At the DFT-HSE06 level, orthorhombic calcium chloride (space group Pnnm) shows a volume per atom of 29 Å³ per atom. When it is measured, the volume is 28.09 Å³/atom (diffraction).